Simulation summary

As measured, CrSe2 (1H (trigonal prismatic) monolayer, P63/mmc) has a band gap of 0.75 eV (monolayer, film, nanostructure, scanning tunneling spectroscopy). PBE0 predicts that CrSe2 (space group P63/mmc, no. 194) (+1% biaxial strain in the (0001) plane) has a calculated band gap of 1.68 eV.